Within an optimally tuned hybrid with spin-orbit coupling, Rb3Ta2AsS11 in Cc (on the r2SCAN+rVV10 structure) is found to have a computed band gap of 3.3 eV. Measurements on it find an optical gap of 2.21 eV (powder, electronic absorption spectroscopy).
CuFeS2 in I-42d (on the r2SCAN structure) was studied in CAM-B3LYP, where its computed band gap equals 4.3 eV. In the lab, it shows a band gap of 0.53 eV (chalcopyrite).
boron antimonide in F-43m, #216 was studied in r2SCAN, where its computed band gap equals 0.9 eV.
lithium trihydrogen selenite in Pc, #7 was studied in RPBE (remark: it relaxed far from the starting structure), where its computed band gap equals 4.5 eV. Measurements on it find an optical gap of 4.9 eV (single crystal, 293 K, optical absorption edge).
TeI4 in I41/amd (on the r2SCAN+rVV10 structure) was studied in HISS, where its computed band gap equals 2.5 eV.
Within PBE0, rutile MgF2 in P42/mnm (on the r2SCAN structure) is found to have a computed band gap of 10.2 eV. Experimentally, it has an optical gap of 11.8 eV (single crystal).
Within G0W0@r2SCAN, SnP2S6 in R3, #146 (r2SCAN+rVV10 optimized structure) is found to have a computed band gap of 2.4 eV. Measurements on it find a band gap of 2.3 eV (layered rhombohedral R3, single crystal, UV-Vis-NIR transmission).
Within r2SCAN+D3, CuN3 in I41/a is found to have a computed band gap of 1.2 eV. Measurements on it find a band gap of 4.17 eV.